First-principles data

In2PSb in R3m, +1.5% uniaxial strain along [0001]; r²SCAN; average volume per atom: 30.6 A^3/atom
HLuO₂ in Pmn2₁, orthorhombic; MACE-MPA-0 (machine-learned potential); average volume per atom: 10.8 A^3/atom
ordered Mg₀.₅Zn₀.₅WO₄ in P2, monoclinic, +2.4% strain applied along the [001] axis; GGA-PBEsol; average volume per atom: 11.1 A^3/atom
Li₂AuBi in F4̄3m, cubic; GGA-PBEsol; average volume per atom: 18.7 A^3/atom [measured: volume = 18.38 Å³/atom (diffraction)]
ordered Sc₀.₅In₀.₅N in P4/mmm, tetragonal; WC; average volume per atom: 12.1 A^3/atom
In2Ga5As2Sb5 in Cm, -1% biaxial strain in the (100) plane; GGA-PBEsol; average volume per atom: 28.0 A^3/atom
ordered In₀.₅Ga₀.₅As₀.₅P₀.₅ in I2₁2₁2₁, orthorhombic; GGA-PBEsol; average volume per atom: 23.9 A^3/atom
fluorite-type LuH2 in Fm-3m, +0.5% biaxial strain in the (111) plane; r²SCAN; average volume per atom: 10.5 A^3/atom [measured: unstrained LuH2 (Fm-3m): volume = 10.62 Å³/atom (diffraction)]